Computed values

Crystal  Space group  Case  Method  Remark  Result  experimental value
orthorhombic TiGe  Cmcm, No. 63  (001)-oriented surface, film 12.8 angstroms in thickness  DFT-PBEsol  -  γ_surf 1.67 J m-2  -
triclinic Y3Ag3Al7Ge  P-1, No. 2  middle one of the dopant pairs  r2SCAN+SOC  doubtful: it includes the strain energy of another functional's geometry  pairwise interaction energy ΔE_int (positive = repulsive) -0.049 eV  -
BaCuBi  I41md  -  DFT-PBEsol  -  average volume per atom 29.5 Å³/atom  BaCuBi (P63/mmc): volume 30.43 Å³/atom (diffraction)
triclinic Sn4GeS4Se6  P1, No. 1  Ga_Sn center (site 4 of 4), substitution level 1/8  optB88-vdW  doubtful  calculated max. energy gap near EF 0.325 eV  -
Al7BSb8  Imm2  -  DFT-HSE06  -  calculated energy band gap 0.80 eV  -
orthorhombic LuCoH3  Cmcm, No. 63  (100)-oriented surface, film 5.3 angstroms in thickness  DFT-PBEsol  -  γ_surf 1.86 J m-2  -
hexagonal Nb3Ti3Ge2Si  P-62m, No. 189  -  MS-B86bl  doubtful: it includes the strain energy of another functional's geometry  enthalpy of formation -0.64 eV per atom  -
tetragonal CaPt2Ga2  I4/mmm, No. 139  (100)-oriented surface, film 8.2 angstroms in thickness  optB88-vdW  -  calculated energy band gap 0.00 eV  -
Mg6In2N  Fm-3m  neutral In vacancy, 72-atom cell, from the pure elements  DFT-r2SCAN  -  formation energy E_f 0.89 eV  -
WSi2O6  C2/c  -  DFT-HSE06  -  calculated smallest direct gap 1.226 eV  -
trigonal BaMnPtO6  P312, No. 149  neutral H_i center, simulation box of 27 atoms  ωB97X  -  calculated HOMO-LUMO energy gap ΔEHL 5.684 eV; net spin magnetisation per cell 4 μB; highest spin magnetic moment among all atomic sites 2.869 μB  -
monoclinic Ti3Ta2Nb2Ru7  Pm, No. 6  neutral V_Ta center (site 1 of 2), 28-atom simulation cell, with respect to the elemental phases  TM  doubtful: it includes the strain energy of another functional's geometry  formation energy E_f 2.58 eV  -